Simulation summary

## Ni (R$\bar{3}$m, #166)
PBEsol results
density of states within about 0.2 eV of the Fermi energy: 1.772 states/eV per atom
⟨v$_F$⟩: 2.189 10⁵ m/s
spin polarization ratio near the Fermi energy: -80.59 %
maximum spin magnetic moment on a single atom: 0.665 Bohr magnetons
lab value: Ni (Fm-3m): ordered moment = 0.62 μB (for Ni, neutron scattering)